Computed values

formula & symmetry & system & theory & remark & result & observed \\
\hline
rock salt AgCl & - & - & optB86b-vdW & - & compression modulus 51 GPa & bulk modulus = 44 GPa \\
Na2Ti6O13 & C2/m & on the r2SCAN structure & HLE17 & - & theoretical band gap 3.06 eV & band gap = 3.5 eV (powder) \\
PbTaSe2 & P-6m2 & - & RPBE & - & lattice parameter a 3.516 Å; c 9.622 Å & a = 3.44, c = 9.35 Å (diffraction) \\
In2 Te3 & No. 44 & using the r2SCAN-rVV10 relaxed structure & G0W0 and the Wannier-Mott model, for the lowest exciton, which may be dark or indirect & with the binding by the Wannier–Mott model & theoretical optical band gap energy 1.12 eV & In2 Te3 (defect zincblende, F-43m): band gap = 1.12 eV \\